Simulation summary

According to SevenNet-l3i5 (machine-learned potential), AuPF₆ (space group Fm-3m, No. 225) has a lowest optical phonon at the zone centre (negative if imaginary) of -52.84 cm⁻¹.

At the PET-OMAD-S (machine-learned potential) level, InAl₂N₂P (space group P3m1, No. 156) shows a lowest optical phonon at the zone centre (negative if imaginary) of 98.22 cm⁻¹.

According to DFT-PBEsol, CsGeH (space group P2₁/m, No. 11) has a lowest optical phonon at the zone centre (negative if imaginary) of 51.09 cm⁻¹.

At the PET-MAD-S 1.6 (machine-learned potential) level, Cu₂GeTe₃ (space group Immm, No. 71) shows a lowest optical phonon at the zone centre (negative if imaginary) of -34.85 cm⁻¹.

At the DFT (r2SCAN) level, La₂PdAl (space group P4/mmm, No. 123) (remark: doubtful: it relaxed to a cell whose proportions differ from the given one's by over 8%) shows a lowest optical phonon at the zone centre (negative if imaginary) of -47.16 cm⁻¹.

According to PET-OMat-S (machine-learned potential), ordered Al₀.₈Ga₀.₂As (space group I-4, No. 82) has a lowest optical phonon at the zone centre (negative if imaginary) of 100.4 cm⁻¹.

According to DFT-PBEsol, tetragonal NaTaO₃ has a lowest optical phonon at the zone centre (negative if imaginary) of 44.53 cm⁻¹, a mean electronic relative permittivity of 5.331, a long-wavelength refractive index (mean over directions) of 2.309 and a birefringence (extraordinary less ordinary index) of 0.007.

Experiment gives Si3N4 (β, P63/m) a refractive index of 2.05 (at 589 nm, least principal value, depends strongly on additives or impurities). Experiment gives unstrained Si3N4 (P63/m) an electronic permittivity of 4. At the DFT-PBEsol level, β-Si3N4 (space group P63/m) (-1.6% uniaxial strain along [0001]) shows a lowest optical phonon at the zone centre (negative if imaginary) of 177.5 cm⁻¹, a mean electronic relative permittivity of 4.295, a long-wavelength refractive index (mean over directions) of 2.072 and a birefringence (extraordinary less ordinary index) of 0.007.

According to EAM (force field), L10 FeNi (space group P4/mmm, No. 123) (at p = 8 GPa) has a lowest optical phonon at the zone centre (negative if imaginary) of 403.6 cm⁻¹.

At the PET-OMat-S (machine-learned potential) level, FeCo₄Pd (space group P6/mmm, No. 191) shows a lowest optical phonon at the zone centre (negative if imaginary) of 86.20 cm⁻¹.

According to DFT-PBEsol, ScPtNiCu (space group Pmmm, No. 47) has a lowest optical phonon at the zone centre (negative if imaginary) of 146.9 cm⁻¹.

According to SevenNet-0 (machine-learned potential), Sc₂Pd₆B (space group Fm-3m, No. 225) has a lowest optical phonon at the zone centre (negative if imaginary) of 56.54 cm⁻¹.

At the DFT-PBEsol level, ZrPt₅Co₂ (space group I4/mmm, No. 139) shows a lowest optical phonon at the zone centre (negative if imaginary) of 80.80 cm⁻¹.

At the MACE-MPA-0 (machine-learned potential) level, Mn2FePb (space group P4/mmm) (remark: doubtful: it relaxed to a cell whose proportions differ from the given one's by over 8%) shows a lowest optical phonon at the zone centre (negative if imaginary) of 79.32 cm⁻¹.

According to rev-vdW-DF2, La2GeBr2 (space group P-3m1) has a lowest optical phonon at the zone centre (negative if imaginary) of 67.88 cm⁻¹.

According to GFN1-xTB (tight binding), Al3Ga3P2As4 (space group P3m1) has a lowest optical phonon at the zone centre (negative if imaginary) of 33.94 cm⁻¹.

At the DFT-PBEsol level, ordered CaMg₀.₂₅Zn₀.₇₅Ge (space group Imm2, No. 44) shows a lowest optical phonon at the zone centre (negative if imaginary) of -60.68 cm⁻¹.

At the BEEF-vdW level, UHg₂ (space group P6/mmm, No. 191) shows a lowest optical phonon at the zone centre (negative if imaginary) of 39.54 cm⁻¹.

According to PET-MAD-S 1.6+D3(BJ) (machine-learned potential), C₄H₁₂P₁₀S₈ (space group P-1, No. 2) (at p = 2 GPa) (remark: doubtful: it relaxed to a cell whose proportions differ from the given one's by over 8%) has a lowest optical phonon at the zone centre (negative if imaginary) of 70.02 cm⁻¹.

According to MACE-MPA-0+D3(BJ) (machine-learned potential), CdSn₃O₄ (space group I4mm, No. 107) has a lowest optical phonon at the zone centre (negative if imaginary) of 34.91 cm⁻¹.

According to MACE-MPA-0 (machine-learned potential), BaYTi₂O₆ (space group P4/mmm, No. 123) has a lowest optical phonon at the zone centre (negative if imaginary) of -116.8 cm⁻¹.

According to MACE-MPA-0 (machine-learned potential), Sc2Pt6B (space group Fm-3m) has a lowest optical phonon at the zone centre (negative if imaginary) of 70.14 cm⁻¹.

According to DFT-PBEsol, KCuBi₂O₂Se₂ (space group P-4m2, No. 115) has a lowest optical phonon at the zone centre (negative if imaginary) of -106.7 cm⁻¹.

At the SevenNet-l3i5 (machine-learned potential) level, KAgHgS2 (space group C2/m) shows a lowest optical phonon at the zone centre (negative if imaginary) of 18.75 cm⁻¹.